Simulation summary

hexagonal MgNaSb (P63mc)
functional: r2SCAN
density: 3.63 g/cm³
energy above competing phases: 58 meV/atom
cohesive energy: 2.38 eV/atom

hexagonal Co3Cu2Th (P6/mmm), transition: Curie
functional: r2SCAN linear response
Curie-Weiss temperature by linear response: 1072 K

RbK3Pt2Te4 (Pmm2)
functional: r2SCAN+rVV10
net magnetic moment: 0.0 μB/atom

rhombohedral LiNa3O8W2 (R-3m)
functional: HSE06
net magnetic moment: 0.0 μB/atom

monoclinic CrCuO5P (C2/c)
functional: a test of r2SCAN's magnetic order (no splitting calculated)
mean altermagnetic splitting in HSE06: 0.000 eV

orthorhombic Cd4RbSr (Imm2)
functional: r2SCAN
volume: 31 Å³/atom

Hf6N (P-31m)
functional: r2SCAN
formation energy: -0.6 eV/atom

hexagonal Cl3Li4NbSe2 (P63/mmc)
functional: r2SCAN+rVV10
volume: 17 Å³/atom

tetragonal CoNb4Si (P4/mcc)
functional: r2SCAN
bulk modulus: 200 GPa

LuOI (P4/nmm)
functional: r2SCAN+D3
net magnetic moment: 0.0 μB/atom

hexagonal Cl7Na3Th (P63mc)
functional: r2SCAN+rVV10
volume: 25 Å³/atom

orthorhombic Os2Si2TaZr (Pmn21)
functional: r2SCAN
density: 12.72 g/cm³
energy above competing phases: 19 meV/atom
cohesive energy: 7.28 eV/atom
states at Fermi level: 0.43 per eV per atom

triclinic Na2Ni3O8Ru (P-1)
functional: r2SCAN+U
volume: 12 Å³/atom

Sr2PtCu3 (P6/mmm)
functional: r2SCAN
bulk modulus: 62 GPa

trigonal Cl6Cs2Th (P-3m1)
functional: r2SCAN0
calculated least direct gap: 7.52 eV
density: 3.83 g/cm³

orthorhombic F8FeTi (Pmn21)
functional: r2SCAN+U+rVV10
largest atomic moment: 3.18 μB
magnetisation: 0.00 T
lead of parallel spins over the best other order: -102 meV per magnetic atom

tetragonal ordered InAs0.25P0.75 (I-42m)
functional: GW (G0W0@r2SCAN)
calculated band gap: 1.1 eV

Tl2HgGeS4 (Pmn21)
functional: r2SCAN
energy given off on taking up O2: 4.02 eV per molecule
mass that the first step takes up as O2: 11.8 %

YAuSn (R3m)
functional: r2SCAN+rVV10
density: 9.23 g/cm³
energy above competing phases: 32 meV/atom
cohesive energy: 4.81 eV/atom
states at Fermi level: 0.08 per eV per atom

SrBe2Ge2O7 (Pmn21)
functional: r2SCAN
net magnetic moment: 0.0 μB/atom

K2NaInP2 (Ibam)
functional: HSEsol
volume: 27 Å³/atom
observed: volume 27.34 Å³/atom (diffraction)

hexagonal BGe3Sc2Zr3 (P63/mcm)
functional: r2SCAN
volume: 18 Å³/atom

stannite-type Cu2Se4SnZn
functional: r2SCAN+rVV10
net magnetic moment: 0.0 μB/atom

tetragonal LaLuSb (I4/mmm)
functional: r2SCAN
volume: 30 Å³/atom

CaSi5P5F2 (R3m)
functional: r2SCAN+rVV10
bulk modulus: 43 GPa

LiB2F7 (C2)
functional: PBE
volume: 12 Å³/atom

rhombohedral Ba2FeMnO6 (R-3m)
functional: r2SCAN
volume: 13 Å³/atom

monoclinic CrF6Mn2 (P21/c)
functional: r2SCAN+rVV10
density: 4.02 g/cm³
energy above competing phases: 43 meV/atom
cohesive energy: 4.60 eV/atom

cubic GeIrV (F-43m)
functional: r2SCAN
density: 10.76 g/cm³
energy above competing phases: -110 meV/atom
cohesive energy: 5.79 eV/atom

tetragonal Ga2Hf2Mg (P4/mbm)
functional: PBE
bulk modulus: 103 GPa

triclinic NNbS4 (P-1)
functional: r2SCAN+rVV10
density: 2.90 g/cm³
cohesive energy: 4.59 eV/atom

hexagonal MoSm3Te2Y3 (P-62m)
functional: r2SCAN
volume: 29 Å³/atom